DFT results

Q: What does r2SCAN meta-GGA give for the scandium platinum silicide ScPt2Si [#63]?
A: The a-axis lattice constant is 3.702 angstrom, the unit-cell parameter b is 9.859 angstrom, the unit-cell parameter c is 6.977 angstrom, the crystal density is 12.08 g/cm^3, the mean nearest-neighbour (NN) spacing is 2.520 angstrom and the minimum interatomic distance is 2.435 angstrom.

Q: What does HSE06 hybrid DFT give for Y_Sc (10-fold site) in Sc2RuZn4 intermetallic [#129] (site fraction 1/8)?
A: The mean density of states in a window of roughly ±0.4 eV centred on EF is 0.169 states/eV per atom.

Task: estimate the HSE06 hybrid DFT result for Fe_Mn in barium manganese rhodium phosphide BaMnRhP2 [#119] (site fraction 1/5).
Answer: substitutional energy -0.7 eV

Q: What does r2SCAN+D3(BJ)-ATM give for Ba3Sc2ZrO9 [P-3m1]?
A: The mean density of states in a window of roughly ±0.4 eV centred on EF is 0.800 states/eV per atom.

Task: estimate the r2SCAN meta-GGA result for the (110) face of Sc3Co2Pd intermetallic [#123] (thickness t = 6.7 Å).
Answer: work function 4.0 eV

Task: estimate the r2SCAN+rVV10 result for W_Ti in 1T-TiS2 [#164] (site fraction 1/9).
Answer: computed HOMO-LUMO energy gap ΔEHL 0.000 eV

Task: estimate the TM result for As1 P3 [#146].
Answer: computed maximum bandgap in the neighbourhood of the Fermi energy 1.164 eV and computed HOMO-LUMO energy gap ΔEHL 1.164 eV

Task: estimate the rVV10 result for Ag_Nb (site 3 of 3) in 4H-NbSe2 (site fraction 1/12).
Answer: substitutional energy 3.4 eV

Task: estimate the DFT (PBEsol) result for CaRu4Sn6 [I-42m].
Answer: mean density of states in a window of roughly ±0.4 eV centred on EF 0.702 states/eV per atom, arithmetic mean of the Voigt and Reuss shear moduli 55.67 GPa, Hill Young's modulus EH 145.1 GPa, single-crystal elastic constant C11 192.0 GPa, single-crystal elastic constant C12 83.65 GPa and single-crystal elastic constant C13 90.15 GPa

Task: estimate the rVV10 result for Se1 Te3 W2 [#8] (remark: doubtful).
Answer: directional harmonic mean hole mass ⟨1/mh*⟩⁻¹ 1.238 m0

Task: estimate the DFT (PBEsol) result for the gadolinium cobalt lead silicide GdCoPb2Si [#42].
Answer: ν (Hill average) 0.326, longitudinal wave velocity of the polycrystalline aggregate 3.487 km s⁻¹, transverse sound velocity vt of the polycrystalline aggregate 1.773 km s⁻¹ and θD from the mean sound velocity 212.3 K

Task: estimate the DFT (PBEsol) result for a (11-20) surface slab of strontium copper arsenide SrCuAs (film thickness ~8 Å, plane indexed on the ordered lattice, Bi replacing the outermost As atoms).
Answer: mean density of states in a window of roughly ±0.2 eV centred on EF 0.346 states/eV per atom

Experimentally, undoped GeO2 (rutile, P42/mnm) has a band gap of 4.68 eV (10 K, optical absorption).
Q: What does DD-r2SCANH give for Ni_Ge in alpha-PbO2-type GeO2 (site fraction 1/8) (remark: doubtful)?
A: The computed maximum bandgap in the neighbourhood of the Fermi energy is 3.415 eV.

Task: estimate the MS-PBEl result for the (10-10) face of Sc2HfZn6 intermetallic [#191] (thickness t = 19.3 Å) (remark: doubtful: it includes the strain energy of another functional's geometry).
Answer: surface energy σ 1.6 J/m2

Q: What does SCAN+rVV10 give for WC-type RuB?
A: The average volume per atom is 10 A^3/atom.

Q: What does HSE06 hybrid DFT give for Zr_Hf in HfRhNiZn intermetallic [#119] (site fraction 1/8)?
A: The mean density of states in a window of roughly ±0.4 eV centred on EF is 0.292 states/eV per atom.

Task: estimate the HSE06 hybrid DFT result for the (010) face of gold silver germanide Au6Ag2Ge [#65] (thickness t = 14.1 Å) (remark: doubtful: it includes the strain energy of another functional's geometry).
Answer: surface energy σ 0.9 J/m2

Q: What does HSE06 hybrid DFT give for the (010) face of bismuth gallium selenide BiGaSe3 [#11] (thickness t = 15.6 Å) (remark: doubtful: the cells may differ in a second way, such as a distortion that only some of them made, so their differences needn't come from the stated change)?
A: The valence band maximum below the vacuum level is 5.6 eV.

Task: estimate the DFT (PBEsol) result for In_Ge in Ge1 O6 Sr2 Zr1 [#225] (site fraction 1/4) (remark: doubtful: the moment doesn't fit the electron count, so bands are partly filled on this k-mesh).
Answer: net μ_spin per cell 0.778 μ_B and largest on-site spin moment 0.092 μ_B

When LiGaSi (F-43m) is measured, the volume is 18.83 Å³/atom (diffraction).
Task: estimate the DFT-LDA result for half-Heusler LiGaSi.
Answer: average volume per atom 16 A^3/atom

Task: estimate the r2SCAN meta-GGA result for Ba4Sr3Ca2 intermetallic [#12].
Answer: a-axis lattice constant 19.82 angstrom, unit-cell parameter b 6.869 angstrom, unit-cell parameter c 7.963 angstrom, crystal density 2.923 g/cm^3, mean nearest-neighbour (NN) spacing 4.107 angstrom and β (conventional cell) 110.8 degrees

Q: What does r2SCAN meta-GGA give for Ru_Ga in InGaO3 II (site fraction 1/6)?
A: The net μ_spin per cell is 3.062 μ_B.

Task: estimate the DFT (PBEsol) result for YbCuBi intermetallic [#186].
Answer: formation energy -0.5 eV atom⁻¹

Task: estimate the PET-OMat-S (machine-learned potential) result for Mg2 Pb8 S5 Se4 Te1 [#38].
Answer: average volume per atom 28 A^3/atom

Task: estimate the r2SCAN meta-GGA result for Ge_B in Al1 B1 N2 [#156] (site fraction 1/9).
Answer: a-axis lattice constant 2.906 angstrom, unit-cell parameter c 4.672 angstrom, avg. dopant–NN distance 1.843 angstrom and lattice volume change on a per-atom basis 3.990 %

Q: What does r2SCAN+rVV10 give for the barium vanadium oxide Ba2V3O9 [#4]?
A: The largest on-site spin moment is 0.768 μ_B.

Task: estimate the r2SCAN+D3(BJ)+SOC result for TiAuAl intermetallic [#63].
Answer: average volume per atom 16 A^3/atom

Task: estimate the r2SCAN meta-GGA result for Cd substituting for Ag (site 7 of 8) in AuAg8In3 [P3m1] (1 in 32) (remark: doubtful).
Answer: substitutional energy -0.1 eV

Q: What does r2SCAN+D3(BJ) give for S_Sn⁰ (site 1 of 2) in tin tungsten molybdenum sulfide Sn2WMoS8 [#156] (supercell of 36 atoms)?
A: The computed HOMO-LUMO energy gap ΔEHL is 0.000 eV.

Q: What does HSE06 hybrid DFT give for a (111) surface slab of PdIn2 intermetallic (roughly 7 angstroms thick)?
A: The work function is 4.1 eV.

Q: What does DFT (PBEsol) give for a (100) film of CuNiO2 (about 7 Å thick (on the ordered crystal's own axes), with Na for the outermost Cu)?
A: The mean density of states in a window of roughly ±0.2 eV centred on EF is 0.500 states/eV per atom, the spin polarization ratio near the Fermi energy is -65.59 % and the largest on-site spin moment is 0.512 μ_B.

Q: What does r2SCAN meta-GGA give for the (101) face of TiAu2 intermetallic [#139] (thickness t = 15.8 Å)?
A: The magnetization M is 0.2 Bohr magnetons per atom.